{"formula": "Ti3PtSi4", "sg": "Pm", "xc": "GGA-PBE", "enthalpy of formation [eV atom⁻¹]": -0.6}
{"formula": "ordered PtNiSi0.5Ge1.5", "sg": "Pm", "xc": "PET-OMat-S (machine-learned potential)", "enthalpy of formation [eV atom⁻¹]": -0.4}
{"formula": "ordered Zr0.5Ti0.5O2", "sg": "P2_1/m", "xc": "GGA-PBEsol", "enthalpy of formation [eV atom⁻¹]": -3.3, "experiment": "ZrTiO4 (orthorhombic alpha-PbO2 type, disordered, Pbcn): formation enthalpy = -2015 kJ/mol (powder, 298 K, oxide-melt solution calorimetry with tabulated oxide enthalpies)"}
{"formula": "Ni3Sn2Bi2", "sg": "Cm", "xc": "GGA-PBE", "enthalpy of formation [eV atom⁻¹]": -0.1}
{"formula": "BiSbSe3", "sg": "Cc", "xc": "GGA-PBEsol", "enthalpy of formation [eV atom⁻¹]": -0.2}
{"formula": "ordered In0.5Ga0.25Al0.25N", "sg": "P3m1", "case": "P3m1 ordering, 20% unlike pairs", "xc": "LDA", "remark": "doubtful: it includes the strain energy of another functional's geometry", "enthalpy of formation [eV atom⁻¹]": -0.8}
{"formula": "GaIn2Sb2As", "sg": "P3m1", "xc": "TPSS", "remark": "doubtful: it includes the strain energy of another functional's geometry", "enthalpy of formation [eV atom⁻¹]": 0.0}
{"formula": "TaWNb2P4", "sg": "Amm2", "xc": "r²SCAN", "enthalpy of formation [eV atom⁻¹]": -0.9}